Tl₂HgTe₂ in Pnma, #62, spin polarisation off / r2SCAN+rVV10 / energy of formation: -0.24 eV/atom
Ti2RuIr in Fm-3m / r2SCAN+rVV10 / energy of formation: -0.86 eV/atom
Rb2AgVSe4 in Fddd / r2SCAN+rVV10 / energy of formation: -1.01 eV/atom
MgAl₂GeN₄ in I4̄2m, #121 / r2SCAN+rVV10 / energy of formation: -1.20 eV/atom
Sc₂GeN in P6₃/mmc, #194 / GGA-PBEsol / energy of formation: -1.44 eV/atom
Ag2InGaTe2Se2 in C2 / r2SCAN+rVV10 / energy of formation: -0.40 eV/atom
cubic CuIr₂S₄ / r²SCAN / energy of formation: -0.49 eV/atom
Ca₂Rh₃Al₅ in Ibam, #72 / r²SCAN / energy of formation: -0.74 eV/atom
Tl6PbI8 in R-3 / r2SCAN+rVV10 / energy of formation: -0.70 eV/atom
YPtSi in Pnma, #62 / r²SCAN / energy of formation: -1.28 eV/atom
D023 hafnium trialuminide in I4/mmm, #139 / GGA-PBEsol / energy of formation: -0.41 eV/atom; vs observed: formation enthalpy = -148 kJ/mol (give or take 0.021, at 300 K, by direct drop calorimetry)
AgBi2F12 in P-1 / r2SCAN+D4 / energy of formation: -1.86 eV/atom
LiMg₆ScO₈ in P4/mmm, #123 / r²SCAN / energy of formation: -3.02 eV/atom
CaAs₂P in P1̄, #2 / r²SCAN / energy of formation: -0.68 eV/atom
BiO₂ (dibismuth tetroxide) in C2/c, #15, spin polarisation off / HSE / energy of formation: -0.90 eV/atom
Rb2Hg3Se4 in Ibam / r2SCAN+rVV10 / energy of formation: -0.71 eV/atom
Tl₅Ag₄Te₄ in I4/m, #87 / r2SCAN+rVV10 / energy of formation: -0.21 eV/atom
Nb₃Te₂ in I4/mmm, #139 / r2SCAN+D3 / energy of formation: -0.41 eV/atom
GaTi₄N₃H₂ in P6₃/mmc, #194, spin polarisation off / r²SCAN / energy of formation: -1.19 eV/atom
Sr3Pb2Bi2Te2S6 in P-3m1 / r2SCAN+rVV10 / energy of formation: -1.28 eV/atom
PtGa₂₆As₂₇ in F4̄3m, #216 / r²SCAN / energy of formation: -0.42 eV/atom
Sr₂MgP₂ in Cmc2₁, #36 / HSE / energy of formation: -1.16 eV/atom
Ba₂YNbO₆ (barium yttrium niobate) in Fm3̄m, #225 / r²SCAN / energy of formation: -3.40 eV/atom
SiB₆ (silicon hexaboride) in R3̄m, #166 / r²SCAN / energy of formation: 0.04 eV/atom; vs observed: SiB6 (phase not stated): formation enthalpy = -117 kJ/mol
Sr7Al12HfO24Se2 in Cm / r²SCAN / energy of formation: -3.16 eV/atom
Ti₁₆Sn₃MoO₄₀ in P1, #1 / r²SCAN / energy of formation: -3.01 eV/atom
CsCuSe₄ in P2₁2₁2₁, #19 / r²SCAN / energy of formation: -0.52 eV/atom
BaBiHf₇O₁₆ in P1, #1 / r²SCAN / energy of formation: -3.45 eV/atom
LiBa₂Cu in P6₃/mmc, #194 / vdW-DF-cx / energy of formation: 0.03 eV/atom
Ta₄N₅ in I4/m, #87 / GGA-PBEsol / energy of formation: -1.26 eV/atom
TiTa₂C₃ in Immm, #71 / GGA-PBEsol / energy of formation: -0.81 eV/atom
SrCrReO₆ in P312, #149 / r²SCAN / energy of formation: -2.35 eV/atom